{"compound": "NaCl-type LaTe", "method": "r²SCAN", "V/N [Å^3/atom]": 34, "lab value": "volume 33.11 Å³/atom (diffraction)"}
{"compound": "orthorhombic Ga₂Ni₂Y₂O₉", "space_group": "Pbam, no. 55", "method": "PBE+U", "V/N [Å^3/atom]": 13}
{"compound": "orthorhombic TaTlO₄", "space_group": "Cmc2₁, no. 36", "system": "biaxial ε∥ = -0.8%, (001) plane", "method": "MACE-MPA-0 (machine-learned potential)", "V/N [Å^3/atom]": 14}
{"compound": "monoclinic SnGeSi₅C₅", "space_group": "Cm, no. 8", "system": "biaxial ε∥ = +2%, (001) plane", "method": "r²SCAN+rVV10", "DOS within ~0.4 eV of EF [states/eV per atom]": 0.146}
{"compound": "monoclinic Pb₃Si₄Ge₇", "space_group": "Cm, no. 8", "method": "PET-OMat-S (machine-learned potential)", "formation energy from the elements [eV per atom]": 0.2}
{"compound": "trigonal V₅HfCN₅", "space_group": "P3m1, no. 156", "system": "biaxial ε∥ = -2.4%, (0001) plane", "method": "MACE-MPA-0 (machine-learned potential)", "strain energy Es [meV/atom]": 13.46, "⟨σ∥⟩ (tension positive) [GPa]": -9.753}
{"compound": "LaYAl2O6", "space_group": "P4/mmm", "method": "PBE", "remark": "doubtful", "orientationally averaged effective hole mass (harmonic average) [m₀]": 0.834}
{"compound": "monoclinic InGaYN₃", "space_group": "Cm, no. 8", "method": "PBEsol", "orientationally averaged effective hole mass (harmonic average) [m₀]": 1.732}
{"compound": "NbSF2", "space_group": "P4/mmm", "method": "SevenNet-l3i5 (machine-learned potential)", "Hill shear modulus [GPa]": 39.01, "aggregate Young's modulus Y (VRH) [GPa]": 103.1, "stiffness matrix element C11 [GPa]": 244.0, "stiffness matrix element C12 [GPa]": 2.28, "stiffness matrix element C13 [GPa]": 16.63, "stiffness matrix element C33 [GPa]": 319.1}
{"compound": "hexagonal ordered W₀.₅Mo₀.₅S₂", "space_group": "P-6m2, no. 187", "system": "biaxial ε∥ = +1%, (0001) plane", "method": "PBE+D3(BJ)", "out-of-plane strain ε⊥ for the (0001) orientation [%]": -0.320}
{"compound": "cubic HfPbO₃", "space_group": "Pm-3m, no. 221", "method": "RPBE", "calculated VBM–CBM gap [eV]": 2.3, "lab value": "HfPbO3 (perovskite, Pbam): band gap 3.4 eV (optical measurement)"}
{"compound": "rhombohedral TiIrSi₄", "space_group": "R-3m, no. 166", "system": "at 2 gigapascals", "method": "r²SCAN+rVV10", "DOS within ~0.2 eV of EF [states/eV per atom]": 0.325}
{"compound": "tetragonal Co₂PdFe", "space_group": "I4/mmm, no. 139", "system": "biaxial ε∥ = +2.4%, (001) plane", "method": "PBEsol", "magnetic moment [Bohr magnetons per atom]": 1.6}
{"compound": "hexagonal Ni₄HoB", "space_group": "P6/mmm, no. 191", "method": "PBE", "formation energy from the elements [eV per atom]": -0.5}
{"compound": "Zr4HfSe10", "space_group": "Immm", "method": "LDA", "DOS within ~0.4 eV of EF [states/eV per atom]": 0.736}
{"compound": "monoclinic Al₆GaP₇", "space_group": "Cm, no. 8", "system": "biaxial ε∥ = -3%, (010) plane", "method": "r²SCAN", "maximum distance from Ga to its first-shell neighbors [angstrom]": 2.356, "out-of-plane strain ε⊥ for the (010) orientation [%]": 2.017}
{"compound": "monoclinic NbHf", "space_group": "C2/m, no. 12", "method": "PBEsol", "DOS within ~0.2 eV of EF [states/eV per atom]": 1.160}
{"compound": "awaruite (FeNi₃)", "system": "+1% strain along the [001] axis, no transverse cell relaxation", "method": "MACE-MPA-0 (machine-learned potential)", "strain energy Es [meV/atom]": 1.036, "applied uniaxial stress (σ > 0 for tension) [GPa]": 2.939}
{"compound": "monoclinic ZrSiO₄", "space_group": "P2, no. 3", "method": "PBEsol", "formation energy from the elements [eV per atom]": -3.0, "lab value": "ZrSiO4 (zircon, I41/amd): formation enthalpy -2033.4 kJ/mol"}
{"compound": "Rb2Au2Ti2PN3", "space_group": "Fmm2", "method": "PBEsol", "V/N [Å^3/atom]": 24}
{"compound": "orthorhombic SiSe₂", "space_group": "Ibam, no. 72", "system": "biaxial ε∥ = -0.75%, (100) plane", "method": "PBE+D3(BJ)", "maximum distance from Si to its first-shell neighbors [angstrom]": 2.294, "out-of-plane strain ε⊥ for the (100) orientation [%]": 0.354}
{"compound": "MnPtSb", "space_group": "F-43m", "method": "r²SCAN", "lowest q = 0 optical phonon frequency ν_opt (minus sign if imaginary) [1/cm]": 162.4}
{"compound": "trigonal SnGeTi₂O₈", "space_group": "P3, no. 143", "method": "PBEsol", "remark": "doubtful", "orientationally averaged effective hole mass (harmonic average) [m₀]": 3.307}
{"compound": "orthorhombic TiWO₄", "space_group": "Cmmm, no. 65", "system": "biaxial ε∥ = +0.75%, (001) plane", "method": "PET-OMAD-S (machine-learned potential)", "V/N [Å^3/atom]": 11}
{"compound": "tetragonal Ti₂LaKO₆", "space_group": "P4/mmm, no. 123", "system": "P4/mmm-ordered, unlike-pair fraction 67%", "method": "BLYP", "V/N [Å^3/atom]": 13}
{"compound": "trigonal TiSiC₂", "space_group": "P3m1, no. 156", "method": "r²SCAN", "remark": "doubtful", "orientationally averaged effective hole mass (harmonic average) [m₀]": 3.374}
{"compound": "Ho3Fe6Al2", "space_group": "Im-3m", "method": "PBE", "lattice constant a [angstrom]": 8.972}
{"compound": "ZB InAs", "system": "biaxial ε∥ = +2.4%, (111) plane", "method": "PBE", "V/N [Å^3/atom]": 30, "lab value": "unstrained InAs (F-43m): volume 27.79 Å³/atom (diffraction)"}
{"compound": "SiGe", "space_group": "Pmna", "system": "-3% biaxial strain in the (001) plane, other dimensions held", "method": "r²SCAN", "remark": "without LO-TO splitting", "ω_max(Γ) [1/cm]": 533, "lab value": "Si0.5Ge0.5 (diamond-type random alloy, Fd-3m): highest zone-centre phonon 490 cm⁻¹ (film, 300 K, Raman scattering)"}
{"compound": "chalcopyrite ZnGeP2", "space_group": "I-42d", "method": "CHGNet 0.3.0 (machine-learned potential)", "stiffness matrix element C44 [GPa]": 9.08, "VRH Poisson's ratio": 0.426, "longitudinal sound velocity vl (polycrystalline) [km s⁻¹]": 4.161, "isotropic aggregate VS [km s⁻¹]": 1.495, "ΘD (elastic) [K]": 184.3, "lab value": "Debye temperature 428 K (low-temperature limit, T to 0 K)"}
{"compound": "monoclinic Zn₂As₂O₇", "space_group": "C2/m, no. 12", "method": "HSE06@PBE", "calculated VBM–CBM gap [eV]": 4.1}
{"compound": "half-Heusler ZnNiSb", "method": "r²SCAN", "DOS within ~0.2 eV of EF [states/eV per atom]": 0.361, "average vF [10⁵ m/s]": 8.869}